Calculated properties

Task: estimate the r2SCAN result for LiVH2 (space group P4/mmm).
Answer: formation energy -0.1 eV/atom

Task: estimate the r2SCAN result for Mn<sub>3</sub>Ni<sub>3</sub>As<sub>2</sub> (space group R3m, no. 160).
Answer: formation energy -0.3 eV/atom

Task: estimate the r2SCAN result for AlVO<sub>4</sub> (aluminium vanadate) (space group Cmcm, no. 63).
Answer: formation energy -2.8 eV/atom

Q: What does r2SCAN give for CaNi<sub>2</sub>Ge<sub>2</sub> (space group I4/mmm, no. 139)?
A: The formation energy is -0.6 eV/atom.

Task: estimate the HSE06 result for Ti<sub>2</sub>GeO<sub>6</sub> (space group C2, no. 5).
Answer: formation energy -2.6 eV/atom

Q: What does PBE give for HoAu<sub>2</sub> (space group I4/mmm, no. 139)?
A: The formation energy is -0.9 eV/atom.

Task: estimate the r2SCAN+rVV10 result for CaZnSn (space group P6<sub>3</sub>mc, no. 186).
Answer: formation energy -0.6 eV/atom

Task: estimate the r2SCAN result for SrPbWO<sub>5</sub> (space group C2/m, no. 12).
Answer: formation energy -2.4 eV/atom

Q: What does r2SCAN give for LiAuF<sub>4</sub> (lithium tetrafluoroaurate) (space group P4/mcc, no. 124)?
A: The formation energy is -1.8 eV/atom.

Task: estimate the HSE06 result for BaCaMo2O8 (space group C2/c).
Answer: formation energy -2.5 eV/atom

Q: What does r2SCAN give for Cu4MnS4 (space group I-42m)?
A: The formation energy is -0.4 eV/atom.

Task: estimate the r2SCAN result for WMnP (space group Pnma, no. 62).
Answer: formation energy -0.3 eV/atom

Task: estimate the r2SCAN result for LiAgS (space group P4/nmm, no. 129).
Answer: formation energy -0.8 eV/atom

Task: estimate the r2SCAN result for ScIr<sub>2</sub>Sb (space group I4/mmm, no. 139).
Answer: formation energy -0.6 eV/atom

Task: estimate the r2SCAN result for FeAlO<sub>2</sub>(OH)<sub>2</sub> (space group Fdd2, no. 43).
Answer: formation energy -1.9 eV/atom

Q: What does r2SCAN+rVV10 give for K3NbTe2S2 (space group Fmm2)?
A: The formation energy is -1.2 eV/atom.

Task: estimate the r2SCAN+U result for SrNiTeO6 (space group R3).
Answer: formation energy -1.6 eV/atom

Task: estimate the HSE06 result for BaAg2GeS4 (space group I-42m).
Answer: formation energy -0.9 eV/atom

Q: What does r2SCAN give for Ta<sub>2</sub>Re<sub>2</sub>Co<sub>3</sub> (space group P6/mmm, no. 191)?
A: The formation energy is -0.1 eV/atom.

Q: What does PBE0 give for KSc(SO<sub>4</sub>)<sub>2</sub> (space group C2/m, no. 12)?
A: The formation energy is -2.2 eV/atom.

In the lab, Co2MnGe (Fm-3m) shows a formation enthalpy of -126.4 kJ/mol (powder, 298 K, high-temperature direct synthesis calorimetry).
Task: estimate the r2SCAN result for Heusler Co<sub>2</sub>MnGe.
Answer: formation energy -0.3 eV/atom

Q: What does HSEsol give for Sr<sub>2</sub>SnS<sub>4</sub> (space group Ama2, no. 40)?
A: The formation energy is -1.6 eV/atom.

Task: estimate the r2SCAN result for GdAuAl<sub>3</sub> (space group I4mm, no. 107).
Answer: formation energy -0.6 eV/atom

Task: estimate the r2SCAN result for CsKNaAs (space group F-43m).
Answer: formation energy -0.4 eV/atom